Simulation summary

## monoclinic ordered Si₀.₇₅Sn₀.₂₅ (#8), at the lattice parameters of Ga₃Sn
PBE results
density of electronic states g(E) within roughly 0.2 eV on either side of the Fermi level: 0.508 states/eV per atom

## HT-clinoenstatite MgSiO₃, +2% [010] uniaxial strain
rigid-ion Morse (force field) results
E(ε) − E(0): 1.160 meV atom⁻¹
uniaxial stress σ (positive in tension): 1.708 GPa

## cubic ordered Hf₀.₇₅Ti₀.₂₅N (#221), +1% [111] uniaxial strain
r²SCAN results
density of electronic states g(E) within roughly 0.2 eV on either side of the Fermi level: 0.376 states/eV per atom
E(ε) − E(0): 1.063 meV atom⁻¹
uniaxial stress σ (positive in tension): 3.467 GPa

## cubic Cu (#225)
r²SCAN results
C44: 92.64 GPa
Voigt-Reuss-Hill Poisson ratio ν_VRH: 0.342
aggregate compressional wave velocity VP: 5.117 km s⁻¹
S-wave velocity of the polycrystalline material: 2.506 km s⁻¹
ΘD (elastic): 371.6 K
lab value: C44 75.6 GPa (single crystal, 300 K, ultrasonic pulse-echo), Poisson's ratio 0.35 (298 K), longitudinal speed of sound 4.76 km/s (293 K, ultrasonic), transverse speed of sound 2.26 km/s (293 K, isotropic solid), Debye temperature 343 K (fcc)

## FeCl₂, two-dimensional crystal
r²SCAN results
work function: 5.37 eV

## orthorhombic ThMoB₄ (#65)
r²SCAN+rVV10 results
remark: doubtful: it includes the strain energy of another functional's geometry
E_f: -0.61 eV atom⁻¹

## tetragonal ordered PbZr₀.₅Ti₀.₅O₃ (#99)
PBE results
E_f: -2.40 eV atom⁻¹

## cubic CaZrO₃
PBEsol results
me*: 0.50 m_0